First-principles data

Formula  Symmetry  Case  Functional  Remark  Result  measured
B1 magnesium monosulfide  -  -  r2SCAN+D3(BJ)-ATM  -  computed smallest direct gap 4.765 eV  -
trigonal TaTiCN  #156  -  PET-OMAD-S (machine-learned potential)  -  lowest optical phonon at the zone centre (negative if imaginary) 162.4 cm⁻¹  -
cubic ZrCoP  #216  -  DFT-PBE  without LO-TO splitting  highest zone-center phonon frequency 288 cm⁻¹  -
orthorhombic ordered LuMnGe₁.₅Si₀.₅  #71  -  DFT-PBE  -  net magnetic moment 0.54 μB per atom  -
tetragonal LaB₂C₂  #127  +1.5% uniaxial strain along [110]  vdW-DF-cx  -  density of states within about 0.2 eV of the Fermi level 0.197 states/eV per atom  -
trigonal ordered Cd₀.₅Zn₀.₅Te  #156  +0.75% biaxial strain in the (0001) plane  bond-order (force field)  without LO-TO splitting  highest zone-center phonon frequency 223 cm⁻¹  -
tetragonal Li₂MgSb  #123  on the lattice of Li2MgBi  DFT-PBE  without LO-TO splitting  highest zone-center phonon frequency 308 cm⁻¹  -
InGaN2  P3m1  -  revPBE  -  computed band gap 0.26 eV  In0.5Ga0.5N (alloy, wurtzite, P63mc): band gap = 1.75 eV (film, 295 K, optical absorption)
h-ScN  P63/mmc  -  DFT-PBE  doubtful  static dielectric constant 34.8  ScN (Fm-3m): static permittivity = 29.5 (film, spectroscopic ellipsometry)
cubic NaAgO  #216  +2% biaxial strain in the (001) plane  DFT-PBEsol  without LO-TO splitting  highest zone-center phonon frequency 244 cm⁻¹  -
zinc-blende aluminium arsenide  #216  -2% uniaxial strain along [111]  GFN1-xTB (tight binding)  -  volume 21.5 Å³ per atom  unstrained AlAs (F-43m): volume = 22.67 Å³/atom (diffraction)
β-tin germanium  #141  -  DFT-PBEsol  -  density of states within about 0.2 eV of the Fermi level 0.389 states/eV per atom; mean Fermi velocity 13.62 10⁵ m/s  -
YScN2  C2/m  +1.6% uniaxial strain along [100]  SevenNet-0 (machine-learned potential)  -  energy relative to the unstrained cell 2.761 meV/atom; uniaxial stress, positive in tension 4.228 GPa  -
trigonal B₆NSb₅  #156  -  PET-OMat-S (machine-learned potential)  -  lowest optical phonon at the zone centre (negative if imaginary) -295.7 cm⁻¹  -
hexagonal gallium(III) antimonide  #194  -  DFT-PBE  -  formation energy 0.06 eV per atom  GaSb (F-43m): formation enthalpy = -41.9 kJ/mol, or -0.217 eV per atom
hexagonal ZrRu₆Si₆  #191  -  TPSS  -  density of states within about 0.4 eV of the Fermi level 0.839 states/eV per atom; spin polarisation near the Fermi level -2.47 %; largest spin moment on one atom 0.207 μB  -
AlBN2  P3m1  -1.2% uniaxial strain along [0001]  CHGNet 0.3.0 (machine-learned potential)  -  volume 8.2 Å³ per atom  -
orthorhombic SnGeSi  #44  -  AM05  -  density of states within about 0.2 eV of the Fermi level 0.073 states/eV per atom  -
Cd2Zn2S3Se  P3m1  -  DFT-PBEsol  -  computed smallest direct gap 0.708 eV  -
orthorhombic K₂Au₃  #71  +2.4% biaxial strain in the (001) plane  DFT (r2SCAN)  -  strain normal to the (001) plane -1.694 %  -
orthorhombic MgAg₂SiS₄  #39  -  optB88-vdW  doubtful: it includes the strain energy of another functional's geometry  energy relative to the I-4 order 9.649 meV/atom  -
cubic Cs₂HgSe  #225  -  PET-OMAD-S+D3(BJ) (machine-learned potential)  -  shear modulus (Hill average) 9.89 GPa; Young's modulus (Hill average) 25.66 GPa; elastic constant C11 26.37 GPa; elastic constant C12 18.45 GPa; elastic constant C44 17.93 GPa; Poisson's ratio (Hill average) 0.297  -
ScGa5N6  Cm  -  RPBE  -  computed smallest direct gap 2.127 eV  -
orthorhombic SrCaHfMnO₆  #47  on the lattice of SrCaTiMnO6  DFT-PBEsol  -  net magnetic moment 0.30 μB per atom  -